Q: What does PBE give for Ru₂SSb₂Te [P2₁, no. 4]?
A: The volume is 20.8 Å³/atom.

Q: What does PET-OMat-S (machine-learned potential) give for AgPt [P6̄m2, no. 187]?
A: The volume is 16.4 Å³/atom.

Q: What does r2SCAN give for CsCl-type RuZr?
A: The volume is 17.3 Å³/atom.
Experiment gives it a volume of 17.16 Å³/atom (diffraction).

Q: What does PBEsol give for AlBMo MAB phase [Cmcm, no. 63]?
A: The volume is 11.5 Å³/atom.
Experiment gives it a volume of 11.61 Å³/atom (diffraction).